InIBr2 (Cm, no. 8) was studied in rVV10, where its bulk modulus equals 15 GPa.
Within rVV10, Al2LaPtGa (I4mm) is found to have a formation energy of -0.87 eV/atom.
Within HSE06, Li2CdGeSe2Te2 (C2, no. 5) (remark: doubtful) is found to have an electron effective mass of 0.19 m_e.
Within LDA, Sc2Se3 (R-3c) is found to have a bulk modulus of 77 GPa.
Within BLYP, La2TaNb3Ir4 (C222, no. 21) (remark: doubtful: it includes the strain energy of another functional's geometry) is found to have a formation energy of -0.70 eV/atom.
Zr2Ti2PdPt3Si4 (Fmm2, no. 42) was studied in HSE06, where its calculated band gap equals 1.49 eV.
CdAg2TiS4 (I-4) was studied in AM05 (remark: doubtful: it includes the strain energy of another functional's geometry), where its formation energy equals -0.57 eV/atom.
Within PBEsol, SrPdH6 (R-3m, no. 166) is found to have a static dielectric constant of 14.0.
Ni2Al3 (P63/mmc) was studied in PBEsol+DMFT, where its largest lasting moment of a d shell in the paramagnet equals 0.026 μB, its largest instantaneous moment of a d shell equals 0.931 μB and its mass enhancement of the quasiparticles equals 1.093.
SrO4Cl2 (Ccce, no. 68) was studied in HSE06+D3, where its volume equals 16.5 Å³/atom. Experimentally, SrO4Cl2 (Ccce) has a volume of 16.28 Å³/atom (293 K, diffraction).
SiO2 (C2) (-0.75% uniaxial strain along [100]) was studied in PBE0, where its calculated smallest direct gap equals 8.343 eV. Measurements on unstrained SiO2 (P42/mnm) find an optical gap of 8.75 eV (single crystal, 290 K, optical absorption threshold).
MoP (Cmcm, no. 63) was studied in PBEsol, where its density of states within about 0.2 eV of the Fermi level equals 0.605 states/eV per atom and its mean Fermi velocity equals 5.033 10⁵ m/s.